compound & space group & system & experiment & functional & remark & result \\
\hline
cubic LiVOsPb & F$\bar{4}$3m, cubic & - & - & PBE0 & - & theoretical smallest direct gap 1.935 eV \\
monoclinic Ga$_2$AlPAs$_2$ & Cm, monoclinic & - & - & DFT-PBEsol & - & effective mass of electrons 0.09 m0 \\
trigonal TaNb$_2$Si$_3$C$_6$ & P3m1, trigonal & - & - & DFT-r2SCAN & - & ρ(300 K) 113.4 μΩ cm \\
Zr2RuIn & P4/mmm & at 16 GPa & - & DFT-HSE06 & without LO-TO splitting & highest-frequency Γ mode without LO–TO splitting 243 1/cm \\
BaLa2TiO6 & R3 & - & - & DFT-PBEsol & - & effective mass of electrons 2.64 m0 \\
tetragonal YNi$_2$GeP & I4mm, tetragonal & - & - & DFT (LDA) & without LO-TO splitting & highest-frequency Γ mode without LO–TO splitting 356 1/cm \\
trigonal NaInSe$_2$ & P$\bar{3}$m1, trigonal & -1% isotropic strain within the (0001) plane & unstrained NaInSe2 (R-3m): volume = 23.79 Å³/atom (diffraction) & DFT (LDA) & - & V/N 22.6 A^3/atom \\
β-NiMn & - & -0.8% uniaxial deformation along [110] & unstrained NiMn (Pm-3m): volume = 13.23 Å³/atom (diffraction) & HSEsol & - & V/N 12.4 A^3/atom \\
triclinic Rh$_2$Cl$_2$IBr$_3$ & P1, triclinic & - & - & HSE06+D3 & - & density ρ 4.989 g/cm3; mean nearest-neighbour distance 2.425 Å; unit-cell edge length a 6.202 Å; cell length b 6.285 Å; c-axis lattice parameter 6.558 Å; average distance from I to its 2 nearest neighbors 2.601 Å \\
tetragonal ScIn$_5$N$_6$ & P$\bar{4}$m2, tetragonal & - & - & DFT-PBEsol & without LO-TO splitting & highest-frequency Γ mode without LO–TO splitting 608 1/cm \\
rhombohedral PtN$_2$O$_2$ & R$\bar{3}$m, rhombohedral & - & - & rev-vdW-DF2 & - & elastic stiffness constant C$_{13}$ 12.03 GPa; elastic stiffness constant C$_{33}$ 28.54 GPa; elastic stiffness constant C$_{44}$ 6.77 GPa; Voigt-Reuss-Hill Poisson ratio ν$_{VRH}$ 0.252 \\
hexagonal VNbC$_2$ & P$\bar{6}$m2, hexagonal & - & - & DFT-HSE06 & - & N(E) within ~0.2 eV of E$_F$ 0.459 states/eV per atom; average electron speed at the Fermi level 5.436 10⁵ m/s \\